orthorhombic antimony trisulfide, geometry optimized at the r²SCAN+rVV10 level / G0W0@r²SCAN / computed smallest direct gap: 2.07 eV [experiment: smallest direct gap 1.72 eV (single crystal, optical absorption)]
chalcopyrite copper gallium diselenide (space group No. 122) / BEEF-vdW / formation energy per atom: -0.48 eV per atom [experiment: formation enthalpy -316.6 kJ/mol, or -0.8203 eV/atom]
Heusler Cu2NiSn / rev-vdW-DF2 / net magnetic moment μ: 0.00 μB/atom
CaMn2O4 marokite / r²SCAN+D3 / longitudinal velocity of sound: 7.11 km/s / S-wave velocity VS: 4.12 km/s / Debye temperature: 614 K
alpha-cobalt(II) iodide / r²SCAN+D3 (remark: D3 may have made this false; in its own antiferromagnetic order) / net magnetic moment μ: 0.00 μB/atom
sulvanite copper niobium sulfide (space group No. 215) / revPBE+D3 / computed band-gap energy: 1.65 eV
monoclinic thallium gallium diselenide (space group No. 15) / B3LYP (remark: it relaxed far from the starting structure) / average volume per atom: 31.8 Å3/atom [experiment: volume 28.00 Å³/atom (diffraction)]
orthorhombic sodium tetrafluoroborate / r²SCAN0 / computed smallest direct gap: 12.21 eV
zincite (zinc oxide) / BEEF-vdW (remark: without LO-TO splitting) / highest optical phonon frequency at Γ: 506 1/cm [experiment: highest zone-centre phonon 552 cm⁻¹ (the silent B1 mode, at 10 K, by inelastic neutron scattering, on a single crystal)]
BiO(IO3) (space group Pca21) / BEEF-vdW / formation energy per atom: -0.76 eV per atom
Ta4AlC3 MAX phase / DFT-PBE / elastic tensor component C33: 372 GPa / elastic tensor component C44: 172 GPa / elastic tensor component C66: 144 GPa
wurtzite cadmium selenide (space group No. 186) / DFT-PBEsol (remark: of the electrons alone, at long wavelengths) / real part of the refractive index: 2.81 / birefringence δ: 0.00942 [experiment: refractive index 2.6 (300 K, near the band gap, on its long-wavelength side), size of the birefringence 0.0195 (single crystal, at 2600 nm)]